Calculated properties

V3F8 (space group C2/m) / r²SCANh / ΔHf -3.4 eV/atom
LuAgZnTe3 (space group R3m) / r²SCAN+rVV10 / ΔHf -0.8 eV/atom
ordered Rb0.25K0.75Br (space group Pm-3m) / r2SCAN / total magnetic moment per atom 0.0 μB per atom
CuW3TeI5 (space group P-1) / r²SCAN+rVV10 / total magnetic moment per atom 0.0 μB per atom
Mn3O5 (space group P-1) / r²SCAN+U / density 4.91 g cm⁻³ / decomposition energy (negative if stable) 38 meV atom⁻¹ / electronic DOS g(EF) 0.24 per eV per atom
hexagonal BLiMnO3 / PBE / ΔHf -2.0 eV/atom
N8Sn3Sr4Zn2 (space group P-3m1) / r²SCAN+rVV10 / modulus of elasticity in shear 81 GPa / tensile modulus 205 GPa
CuF6Sr2 (space group Cmce) / PBEsol (remark: the magnetic order is undecided) / total magnetic moment per atom 0.1 μB per atom
Al2CuY (space group Cm) / r2SCAN / density 4.79 g cm⁻³ / crystal binding energy relative to isolated atoms 4.30 eV/atom / electronic DOS g(EF) 0.44 per eV per atom
Li2SrMgF6 (space group P1) / HSE06 / calculated Eg (direct) 9.04 eV / density 3.08 g cm⁻³ / decomposition energy (negative if stable) 59 meV atom⁻¹
BaMoO3 (space group P4/mmm) / r²SCAN+U / ΔHf -2.6 eV/atom; vs lab value: BaMoO3 (Pm-3m): formation enthalpy = -289 kcal/mol (298 K)
K4PdSe5 (space group Pmma) / HSE06 / calculated VBM–CBM gap 1.4 eV
kotoite (B2Mg3O6) / PBE0 / ΔHf -2.8 eV/atom
F3Li2NaO3W (space group P21/m) / r²SCAN+rVV10 / bulk modulus 58 GPa
body-centered orthorhombic BeH2 / diffusion Monte Carlo on cohesion (with LDA's fixed nodes, against r²SCAN) / diffusion Monte Carlo correction to the cohesive energy -0.11 eV/atom
CrO4Si (space group I41md) / r²SCAN+U / maximum atomic magnetic moment μ_max 1.82 μ_B / saturation magnetisation μ_0M_s 0.45 T / magnitude of the spin polarization at the Fermi level 100 % / energy by which FM order is favored over the best competing order 36 meV per magnetic atom
Au3BiS3 (space group R-3c) / r²SCAN+D4 / total magnetic moment per atom 0.0 μB per atom
CuF6K2Li (space group Fm-3m) / r2SCAN / transport spin polarization for the optimal current direction 0.0 % / largest altermagnetic band splitting 0.00 eV / avg. altermagnetic splitting ΔE_avg 0.000 eV
MnNiAs (space group P63mc) / PBE / maximum atomic magnetic moment μ_max 3.61 μ_B / saturation magnetisation μ_0M_s 1.07 T / magnitude of the spin polarization at the Fermi level 94 % / energy by which FM order is favored over the best competing order 64 meV per magnetic atom
IrLiSi (space group I4mm) / PBE / ΔHf -0.5 eV/atom
chalcopyrite As2MgSi / r²SCAN+rVV10 / cell volume per atom 23 A^3/atom
InNaSn (space group R-3) / r2SCAN / density 4.62 g cm⁻³ / decomposition energy (negative if stable) 119 meV atom⁻¹ / crystal binding energy relative to isolated atoms 2.35 eV/atom / electronic DOS g(EF) 0.29 per eV per atom
Ag2SnTe2 (space group P-3m1) / r²SCAN+rVV10 / ΔHf -0.1 eV/atom
O5PbSiZr (space group C2/c) / r²SCAN+rVV10 / density 6.19 g cm⁻³ / crystal binding energy relative to isolated atoms 6.41 eV/atom
F4V (space group Cmce) / r²SCAN+U+rVV10 / cell volume per atom 12 A^3/atom; vs lab value: F4V (P21/c): volume = 12.83 Å³/atom (diffraction)
thiospinel CuIr2S4 (space group Fd-3m) / PBE / cell volume per atom 17 A^3/atom; vs lab value: volume = 17.05 Å³/atom (295 K, diffraction)
CaMgMnN2 (space group P-3m1) / r2SCAN / maximum atomic magnetic moment μ_max 3.46 μ_B / saturation magnetisation μ_0M_s 0.00 T / energy by which FM order is favored over the best competing order -680 meV per magnetic atom
Cu2HfZrSe4 (space group Fmm2) / r2SCAN / ΔHf -0.7 eV/atom
BiCsK2 (space group Fm-3m) / HSE06 with spin-orbit coupling / calculated VBM–CBM gap 0.6 eV
Pt3S4Tl2 (space group P42/m) / r²SCAN+rVV10 / ΔHf -0.5 eV/atom
BaHSeI (space group C2/m) / r2SCAN / ΔHf -1.4 eV/atom
CaTi4O9 (space group I-4) / r2SCAN / total magnetic moment per atom 0.0 μB per atom